{"formula": "rhombohedral BaTiO3", "case": "-1.5% uniaxial strain along [0001]", "xc": "PBEsol", "cell volume per atom [Å3/atom]": 12.6, "measured": "unstrained BaTiO3 (R3m): volume 12.83 Å³/atom (diffraction)"}
{"formula": "greenockite (CdS)", "xc": "PBEsol", "a [Å]": 4.118, "c-axis lattice parameter [Å]": 6.703, "ρ_calc [g/cm^3]": 4.874, "mean nearest-neighbor separation [Å]": 2.518, "measured": "a = 4.135, c = 6.712 Å (298 K, powder X-ray diffraction), density 4.8 g/cm³ (hexagonal)"}
{"formula": "rhombohedral Zr3CN", "sg": "R3m", "xc": "PBEsol", "DOS within ~0.2 eV of EF [states/eV per atom]": 0.696, "ħω_p (directional average) [eV]": 2.977, "bare in-plane plasma frequency ωp,ab [eV]": 3.221, "intraband plasma energy for polarisation parallel to the c axis [eV]": 2.417, "direction-averaged ρλ [10⁻¹⁶ Ω m²]": 15.33, "ab-plane ρ × λ [10⁻¹⁶ Ω m²]": 13.57}
{"formula": "cubic Al", "sg": "Fm-3m", "xc": "r2SCAN", "DOS within ~0.2 eV of EF [states/eV per atom]": 0.358, "Fermi-surface average of vF [10⁵ m/s]": 14.84}
{"formula": "AlB2-type NbB2", "sg": "P6/mmm", "xc": "PBEsol", "a [Å]": 3.096, "c-axis lattice parameter [Å]": 3.287, "ρ_calc [g/cm^3]": 6.968, "mean nearest-neighbor separation [Å]": 2.001, "shortest B–neighbor distance in the first coordination shell [Å]": 1.788, "largest B–ligand distance in the first coordination shell [Å]": 1.788, "measured": "a = 3.089, c = 3.303 Å (ε, hexagonal), density 6.97 g/cm³ (hexagonal)"}
{"formula": "YPt2", "sg": "Fd-3m", "xc": "PBEsol", "cell volume per atom [Å3/atom]": 18.3, "measured": "volume 18.22 Å³/atom (diffraction)"}
{"formula": "tetragonal SrIn4", "sg": "I4/mmm", "xc": "r2SCAN", "ρ_calc [g/cm^3]": 6.212, "mean nearest-neighbor separation [Å]": 3.043, "a [Å]": 4.910, "c-axis lattice parameter [Å]": 12.13, "mean radius of the first coordination shell around the indium site [Å]": 2.934}
{"formula": "tetragonal Sc2BC2", "sg": "I4/mmm", "xc": "r2SCAN", "ρλ along the c-axis [10⁻¹⁶ Ω m²]": 10.54}
{"formula": "rhombohedral ScGaN2", "sg": "R-3m", "case": "+2% biaxial strain in the (0001) plane", "xc": "PBE", "ΔE vs. the undeformed cell [meV/atom]": 11.91, "mean in-plane normal stress in the tension-positive convention [GPa]": 8.846}
{"formula": "fcc Hf", "xc": "r2SCAN", "room-temperature resistivity [μΩ cm]": 30.2, "measured": "Hf (hcp, P63/mmc): resistivity 35 μΩ cm (298 K)"}
{"formula": "trigonal MgZn2Te3", "sg": "P3m1", "xc": "PBEsol", "me* [m₀]": 0.10}
{"formula": "zinc blende AlP", "sg": "F-43m", "xc": "PBE+D3", "reciprocal of the direction-averaged inverse hole effective mass [m₀]": 0.352}
{"formula": "orthorhombic FeSe2", "case": "at 4 GPa", "xc": "r2SCAN", "cell volume per atom [Å3/atom]": 16.0, "measured": "FeSe2 (Pnnm) at ambient pressure: volume 16.58 Å³/atom (diffraction)"}
{"formula": "Ru3Ir", "sg": "Pm-3m", "xc": "PET-OMAD-S (machine-learned potential)", "cell volume per atom [Å3/atom]": 13.5}
{"formula": "rock salt ScS", "sg": "Fm-3m", "case": "+1% biaxial strain in the (111) plane", "xc": "PBE", "DOS within ~0.2 eV of EF [states/eV per atom]": 0.505, "Fermi-surface average of vF [10⁵ m/s]": 7.496, "ħω_p (directional average) [eV]": 6.722, "bare in-plane plasma frequency ωp,ab [eV]": 6.706, "intraband plasma energy for polarisation parallel to the c axis [eV]": 6.755, "direction-averaged ρλ [10⁻¹⁶ Ω m²]": 8.669}
{"formula": "trigonal TiMoC", "sg": "P3m1", "xc": "PBE", "DOS within ~0.2 eV of EF [states/eV per atom]": 0.635, "Fermi-surface average of vF [10⁵ m/s]": 2.035}
{"formula": "wurtzite AlN", "sg": "P6_3mc", "case": "-3% uniaxial strain along [1-100]", "xc": "r2SCAN+D3(BJ)", "reciprocal of the direction-averaged inverse hole effective mass [m₀]": 0.980}
{"formula": "NaCl-type LaP", "xc": "PBEsol", "bulk modulus [GPa]": 78, "measured": "bulk modulus 67 GPa"}
{"formula": "trigonal ScInN2", "sg": "P3m1", "xc": "MS2", "calculated band gap Eg [eV]": 1.48}
{"formula": "cubic Mg2Ge", "xc": "revPBE", "cell volume per atom [Å3/atom]": 22.8}
{"formula": "cubic Ir3Pd", "sg": "Pm-3m", "xc": "LDA (VWN)", "DOS within ~0.4 eV of EF [states/eV per atom]": 1.410}
{"formula": "trigonal PbNb2O6", "sg": "P-31m", "xc": "r2SCAN", "me* [m₀]": 1.07}
{"formula": "cristobalite-type BAsO4", "case": "at 6 GPa", "xc": "PBEsol", "bulk modulus [GPa]": 74, "measured": "BAsO4 (I-4): bulk modulus 49 GPa (powder, high-pressure X-ray diffraction)"}
{"formula": "rhombohedral TaVWC2", "sg": "R3m", "xc": "PBE", "heat of formation [eV per atom]": -0.38}